[r2SCAN] CuBS2 (space group I-42d), +0.75% biaxial strain in the (100) plane: computed energy gap = 2.00 eV; vs experiment: CuBS2 (I-42d): optical gap 3.61 eV (at an unstated temperature, by diffuse reflectance, on a powder)
[r2SCAN+SOC] Ti₅NbAl₂C₄ (space group P3m1, trigonal): V/N = 12.8 A^3/atom
[r2SCAN+D3(BJ)-ATM] CdSnZn₂Te₄ (space group I4̄, tetragonal): harmonic mean of the directional hole effective masses = 0.484 m₀
[r2SCAN] ordered Sc₀.₅Al₀.₅N (space group R3m, rhombohedral), +3% biaxial strain in the (0001) plane: softest optical mode frequency at q = 0 (negative if unstable) = 189.4 cm⁻¹, isotropic average of the lattice thermal conductivity tensor at 300 K = 50.75 W/m-K, lattice thermal conductivity κ⊥ (normal to c) at 300 K = 55.71 W/m-K, lattice thermal conductivity κL along c at 300 K = 40.83 W/m-K, average lattice thermal conductivity of the isotopically pure crystal at 300 K = 50.79 W/m-K
[PET-OMAD-S (machine-learned potential)] Mg₃AuN (space group Pm3̄m, cubic) (remark: without LO-TO splitting): highest optical phonon frequency at Γ = 519 cm⁻¹
[MACE-MPA-0 (machine-learned potential)] Sr3Ti2GeO9 (space group P-3m1): K0 = 169 GPa
[PBEsol] ordered Sr₀.₅Ca₀.₅O (space group I4₁/amd, tetragonal): V/N = 15.2 A^3/atom
[MACE-MPA-0+D3(BJ) (machine-learned potential)] Ca2SiGe3O10 (space group P-1): V/N = 11.2 A^3/atom
[r2SCAN+SOC] MgSnCl6 (space group R-3): computed energy gap = 2.85 eV
[r2SCAN+D3(BJ)] Sc3YO6 (space group R-3): enthalpy of formation = -3.81 eV per atom
[r2SCAN] LaNiZnGe₂ (space group I4̄m2, tetragonal), on the lattice of LaPdZnGe2: electronic DOS in a window of about ±0.2 eV centered on the Fermi energy = 0.304 states/eV per atom, orientationally averaged unscreened plasma frequency = 3.770 eV, Drude plasma frequency for light polarized in the basal plane = 3.986 eV, Drude plasma energy ħω_p along the c axis = 3.295 eV, direction-averaged ρλ = 21.04 10⁻¹⁶ Ω m², in-plane ρλ product = 19.87 10⁻¹⁶ Ω m²
[r2SCAN] IrO2 (space group P42/mnm), +3% uniaxial strain along [001]: basal-plane ρe-ph at 300 K = 7.659 uOhm cm, phonon resistivity ρph parallel to c at T = 300 K = 12.11 uOhm cm, electron-phonon coupling constant λ = 0.163, electronic mean free path at T = 300 K = 15.32 nm; vs experiment: unstrained IrO2 (rutile, P42/mnm): resistivity 28 μΩ cm (single crystal, in the basal plane, 300 K, resistivity), resistivity 49 μΩ cm (single crystal, along c, 300 K, resistivity)
[Stillinger-Weber (force field)] CdZn2SSe2 (space group Cm), +3% uniaxial strain along [100]: elastic strain energy = 6.145 meV/atom, uniaxial stress (tension positive) = 2.892 GPa
[r2SCAN] Al3BN4 (space group P-43m), +1% biaxial strain in the (110) plane: softest optical mode frequency at q = 0 (negative if unstable) = 346.8 cm⁻¹, direction-averaged optical dielectric constant = 4.515, orientationally averaged refractive index in the long-wavelength limit = 2.125
[HISS] ordered GeS₀.₂₅Se₀.₅Te₀.₂₅ (space group C2/m, monoclinic): V/N = 22.6 A^3/atom
[MS-B86bl] TaMoIr₂ (space group I4̄m2, tetragonal): V/N = 15.2 A^3/atom